Benchmark for BaFeO4 (Pnma)

### Volume
| source | value | notes |
|---|---|---|
| expt. | 15.08 Å³/atom | diffraction |
| HSE06 | 15.4 Å³/atom | calculated |
| r2SCAN+U | 15.17 Å³/atom | calculated |
| r2SCAN+rVV10 | 14.83 Å³/atom | calculated |
| r2SCAN | 15.17 Å³/atom | calculated |
| r2SCANh | 15.11 Å³/atom | calculated |